1. K₃Ca₂Cl₇ (space group Cmc2₁): r2SCAN volume 30.2 Å³/atom
2. Cu₂BS₃ (space group Cmc2₁): r2SCAN volume 15.2 Å³/atom
3. Tb₅SbTe₅ (space group C2/m): r2SCAN+rVV10 volume 31.5 Å³/atom
4. K₂PbO₃ (space group Cmc2₁): r2SCAN volume 18.5 Å³/atom; vs experimental value: K2PbO3 (P63/mcm): volume = 15.87 Å³/atom (diffraction)
5. pyrochlore Y2Ge2O7 (space group Fd-3m): r2SCAN volume 11.1 Å³/atom; vs experimental value: Y2Ge2O7 (P43212): volume = 13.01 Å³/atom (295 K, diffraction)
6. Pt₄Au₅ (space group I4/mmm): vdW-DF-cx volume 16.2 Å³/atom
7. SrMgCl₄ (space group I4₁/a): r2SCAN volume 26.1 Å³/atom
8. Cs₂Se₃ (space group Cmc2₁): r2SCAN+rVV10 volume 37.0 Å³/atom; vs experimental value: volume = 37.86 Å³/atom (diffraction)
9. Hg₄Te₂SeS (space group I-42m): r2SCAN+rVV10 volume 30.9 Å³/atom
10. BaCa₂(AsO₄)₂ (space group R-3): r2SCAN volume 13.5 Å³/atom
11. RbTlGeS3 (space group C2/m): r2SCAN+rVV10 volume 28.3 Å³/atom
12. TmFe₅B₂ (space group Immm): r2SCAN volume 11.5 Å³/atom
13. chalcopyrite CdSnSb₂: r2SCAN+rVV10 volume 34.4 Å³/atom
14. Hf₂InC MAX phase: r2SCAN volume 17.6 Å³/atom
15. Rb₂PtO₂ (space group Immm): r2SCAN volume 18.2 Å³/atom
16. Mg₂InTaO₆ (space group R3): r2SCAN volume 11.2 Å³/atom